TaTi2S4Se2 (space group P-3m1)
functional: PBE+D3(BJ)
volume: 19 Å³ per atom

ordered In0.5Ga0.5Sb0.5As0.5 (space group R3m)
functional: r²SCAN
volume: 29 Å³ per atom

MgGa2H8 (magnesium gallium hydride) (space group P-3m1)
functional: GGA-PBEsol
remark: doubtful: it includes the strain energy of another functional's geometry
energy of formation: 0.0 eV per atom

Hg3S2Te (space group C2), ordered P1 structure with 27% unlike-atom pairs
functional: PBE+D3(BJ)
lattice constant a: 7.414 Å
lattice constant b: 4.385 Å
lattice constant c: 9.711 Å
density: 8.361 g/cm³
mean distance to the nearest neighbour: 2.472 Å

Al6P3As2Sb (space group Cm)
functional: r²SCAN
density: 3.223 g/cm³
mean distance to the nearest neighbour: 2.410 Å
lattice constant a: 20.77 Å
lattice constant b: 3.999 Å
lattice constant c: 6.929 Å
β of the conventional cell: 109.5 °

YLuAl2O6 (space group P-3m1)
functional: MACE-MPA-0 (machine-learned potential)
shear modulus (Hill average): 84.77 GPa
Young's modulus (Hill average): 218.4 GPa
elastic constant C11: 241.6 GPa
elastic constant C12: 115.8 GPa
elastic constant C13: 142.2 GPa
elastic constant C33: 273.9 GPa

rock-salt lead sulfide
functional: LDA
shear modulus (Hill average): 34.87 GPa
Young's modulus (Hill average): 88.82 GPa
elastic constant C11: 164.2 GPa
elastic constant C12: 15.98 GPa
elastic constant C44: 19.91 GPa
Poisson's ratio (Hill average): 0.274
measured: shear modulus = 34.3 GPa (isotropic-solid value), Young's modulus = 70.2 GPa (300 K, ultrasonic pulse-echo), C11 = 126.1 GPa (rock salt, 300 K), C12 = 28.9 GPa (galena, 298 K), C44 = 24.8 GPa (cubic), Poisson's ratio = 0.276 (isotropic average of measured elastic constants)

BaLi2S2 (space group P-3m1)
functional: LDA
bulk modulus: 44 GPa

KMgAs (potassium magnesium arsenide) (space group P4/nmm), (100) in-plane biaxial strain of +3%
functional: PW91
remark: without LO-TO splitting
top optical phonon: 279 cm⁻¹

ordered Mg2Sn0.5Si0.5O4 (space group F-43m), (001) in-plane biaxial strain of -0.8%
functional: rigid-ion Morse (force field)
volume: 11 Å³ per atom

MgZnPI (space group P3m1)
functional: LDA
shear modulus (Hill average): 8.14 GPa
Young's modulus (Hill average): 22.75 GPa
elastic constant C11: 72.83 GPa
elastic constant C12: 50.10 GPa
elastic constant C13: 15.78 GPa

KLi2AuO2 (potassium lithium gold oxide) (space group Ama2)
functional: GGA-PBE
density: 4.886 g/cm³
mean distance to the nearest neighbour: 2.049 Å
lattice constant a: 5.782 Å
lattice constant b: 5.583 Å
lattice constant c: 11.87 Å

WRuO4 (space group Cmmm), +2.4% biaxial strain in the (001) plane, other dimensions held
functional: r²SCAN
density of states within about 0.2 eV of the Fermi level: 0.410 states/eV per atom

YB6 (space group Pm-3m)
functional: GGA-PBE
lowest optical phonon at the zone centre (negative if imaginary): 105.5 cm⁻¹

BaCr2P4O14 (space group P-1)
functional: PBE+U
net moment: 0.3 μB per atom

ordered AlP0.5As0.5 (space group R3m), (0001) in-plane biaxial strain of -1%
functional: r2SCAN+D3(BJ)
volume: 21 Å³ per atom

MoSSe (space group P-6m2), +1.2% biaxial strain in the (0001) plane
functional: LDA
mean electron mass: 0.60 electron masses

KYHf2O6 (potassium yttrium hafnium oxide) (space group Amm2)
functional: GGA-PBE
hole mass (harmonic mean over directions): 1.652 m_e

BaCdAsF (space group P4/nmm), +2% uniaxial strain along [001]
functional: GGA-PBEsol
calculated smallest direct gap: 0.983 eV

monoclinic silver orthovanadate
functional: GGA-PBEsol
hole mass (harmonic mean over directions): 1.096 m_e

Zr-Pd compound ZrPd5 (space group F-43m)
functional: PET-OMat-S (machine-learned potential)
bulk modulus: 159 GPa

InGaPSb (space group P3m1), -2% biaxial strain in the (0001) plane
functional: PET-MAD-S 1.6 (machine-learned potential)
energy relative to the unstrained cell: 6.358 meV/atom
mean in-plane stress, positive in tension: -1.932 GPa

ZrCoSb (zirconium cobalt antimonide) (space group F-43m), with the lattice vectors of ZrCoBi
functional: PET-OMat-S (machine-learned potential)
remark: without LO-TO splitting
top optical phonon: 203 cm⁻¹

Ta3Mo2CrN6 (tantalum molybdenum chromium nitride) (space group C2/m)
functional: PET-OMat-S (machine-learned potential)
shear modulus (Hill average): 185.8 GPa
Young's modulus (Hill average): 468.1 GPa

Mn-Hg-Sn compound Mn2HgSn (space group Pmmm), (100) in-plane biaxial strain of +4.5%
functional: MACE-MPA-0 (machine-learned potential)
energy relative to the unstrained cell: 17.04 meV/atom
mean in-plane stress, positive in tension: 3.456 GPa

PdNiGe2 (palladium nickel germanide) (space group Pmn2_1)
functional: LDA
density of states at the Fermi level: 0.300 states/eV per atom

Sc5Al2N7 (space group R-3m)
functional: GGA-PBE
calculated smallest direct gap: 1.311 eV

Ir2Pt2GeSi3 (space group Pm), +1% uniaxial strain along [100]
functional: GGA-PBEsol
volume: 15 Å³ per atom

Cs3NbO8 (space group I-42m)
functional: GGA-PBE
volume: 20 Å³ per atom

SnGeSiN4 (space group P2_1/m), (001) in-plane biaxial strain of -2%
functional: revPBE+D3(BJ)
calculated smallest direct gap: 2.113 eV

21R-silicon carbide (space group R3m), uniaxial strain ∥ [0001]: -0.75%
functional: PET-OMat-S (machine-learned potential)
energy relative to the unstrained cell: 1.059 meV/atom
uniaxial stress, positive in tension: -4.146 GPa

Cr-In compound Cr2In (space group I4/mmm), +5.4% [100]/[001] shear strain
functional: PET-MAD-S 1.6 (machine-learned potential)
energy relative to the unstrained cell: 6.662 meV/atom
shear stress: 3.213 GPa